Simulation summary

Compound	Space group	System	experiment	Functional	Theoretical band gap [eV]
Pt4Te4SSe3	Cm	on the lattice of Sn4Te4SSe3	-	HSE	0.00
NbNi	Cmcm	-	-	GGA-PBEsol	0.00
TiMo2Sn	Ama2	-	-	revTPSS	0.00
Pb2Cd2S3Se	R-3m	+1.2% shear strain between [1-100] and [0001]	-	DSH+SOC	0.82
Ge5C	P21	+1.5% uniaxial strain along [010]	-	HSE	0.00
MgAgSe2O6	C2/m	+2.4% uniaxial strain along [100]	-	r2SCAN-L	0.00
Mg3Ru2Ag	P4/mmm	-	-	r2SCAN+rVV10	0.00
Pb2MgS2Se	P-3m1	-	-	OFR2	0.40
NiCo3	Pmmm	-	-	r2SCAN+rVV10	0.00
ruthenium monosilicide	Cmcm	on the lattice of PtSi	unstrained RuSi (P213): band gap 0.26 eV (electrical transport)	HSE	0.00
CdHgZnS3	Cm	-	-	HSE	1.73
chlorine azide	Cmc2_1	at 8 GPa	-	HISS	3.99
rock salt indium monotelluride	-	-	InTe (tetragonal TlSe-type, I4/mcm): band gap 0.4 eV (77 K, scanning tunnelling spectroscopy)	GGA-PBEsol	0.00
InAlBSb3	Pmn21	-	-	HSE03	0.55
CuGaAl	I4mm	-	-	HSE	0.00
Sc3InN4	C2/m	-	-	r²SCAN	1.35
KAlSbH	R3m	+2% biaxial strain in the (0001) plane, other dimensions held	-	M06-2X	4.08
InGa3SbAs3	Amm2	-	-	M06	0.17
β-KrF2	P42/mnm	at 1.5 GPa	-	HSE	4.62
MgZn3S2Se2	R3m	-	-	HSE	0.53
SrLaAgSn	F-43m	-	-	HSE	0.00
MgCu2GeTe4	I-42m	at 4 GPa	-	HSE	1.03
NaCeS2	R-3m	-	-	HSE03	2.14
Cu2HgSnS4	I-4	-	Cu2HgSnS4 (I-42m): band gap 0.83 eV (powder, UV/Vis/NIR diffuse reflectance)	optB86b-vdW	0.00